r2SCAN+rVV10 gives rhombohedral Cr1 Mn2 O6 Sb1 in R3 a volume of 11.1 Å³ per atom. In experiments on Cr1 Mn2 O6 Sb1 (P21/c), the volume is 10.63 Å³/atom (300 K, diffraction).
r2SCAN predicts that cubic Mn1 Sb1 Ta1 in F-43m has a volume of 18.4 Å³ per atom.